First-principles data

intermetallic WReNi2Ir2 in P2_1/m, #11 was studied in r2SCAN, where its bulk modulus B0 equals 329 GPa. Ni3Si (nickel silicide) in Pm-3m, #221 was studied in r2SCAN, where its bulk modulus B0 equals 241 GPa. 2H-CuCrO2 was studied in r2SCAN+U, where its bulk modulus B0 equals 174 GPa. Measurements on CuCrO2 (R-3m) find a bulk modulus of 156.7 GPa (powder, high-pressure X-ray diffraction). LaFe2Si2 (lanthanum iron silicide) in I4/mmm, #139 (spin-restricted) was studied in r2SCAN, where its bulk modulus B0 equals 115 GPa.